Simulation summary

1. ordered Cd$_{0.5}$Zn$_{0.5}$Te$_{0.5}$Se$_{0.5}$ (space group R3m): DFT-r2SCAN (remark: doubtful: it includes the strain energy of another functional's geometry) excess enthalpy over a mechanical mixture of R3m CdZnTe$_2$ and R3m CdZnSe$_2$ 60.68 meV per atom
2. Al1 Cu1 Ti2(110) slab (space group Pmmm), 4.6 Å slab: DFT-r2SCAN mean NN distance 2.579 Å, shortest interatomic contact 2.524 Å
3. RuO2 (space group P42/mnm), (001) surface, 6.2 Å film: PBE+D2 E$_{vac}$ − E$_F$ 4.40 eV [lab value: RuO2 (P42/mnm): work function = 4.9 eV]
4. Br2 La1 Zr1 (space group R3m), two-dimensional (2D) nanosheet, 2 monolayers: PBE+D3(BJ) cleavage energy E$_{cl}$ 0.34 J/m2
5. W (space group Im-3m), (111) surface, 5.5 Å film: DFT-PBEsol mean NN distance 2.536 Å, z$_{max}$ − z$_{min}$ of the slab's atomic positions 3.893 Å, shortest interatomic contact 2.525 Å
6. rhombohedral barium titanate (space group R3m), Ti$_\text{Ba}^{0}$ defect, supercell of 35 atoms: DFT-PBEsol (remark: doubtful: the moment doesn't fit the electron count, so bands are partly filled on this k-mesh) net spin magnetic moment per cell 1.274 μB, maximum site-projected spin moment 0.599 μB
7. wurtzite cadmium selenide(10-10) slab (space group P6$_3$mc), 7.5 Å slab: PET-OMat-S (machine-learned potential) surface formation energy 0.23 J/m2
8. η-AuSn$_4$ (space group Ccce): PET-OMAD-S (machine-learned potential) volume per atom 24.8 A^3/atom [lab value: AuSn4 (Aea2): volume = 24.84 Å³/atom (diffraction)]
9. Pb1 S1 Se1 Sn1(11-20) slab (space group R3m), 4.2 Å slab: DFT-PBEsol surface formation energy 0.23 J/m2
10. Co1 Ni1 Si3 V1 (space group R3m), Vac$_\text{V}^{0}$ defect (4-fold site), supercell of 36 atoms: DFT-r2SCAN DOS within ~0.4 eV of E$_F$ 0.312 states/eV per atom
11. C54 titanium digermanide (space group Fddd), O$_\text{i}^{0}$ defect, supercell of 36 atoms: DFT-r2SCAN DOS within ~0.4 eV of E$_F$ 0.365 states/eV per atom
12. Mo1 N1 W1(110) slab (space group Imma), 5.9 Å slab: DFT-PBE E$_{vac}$ − E$_F$ 4.26 eV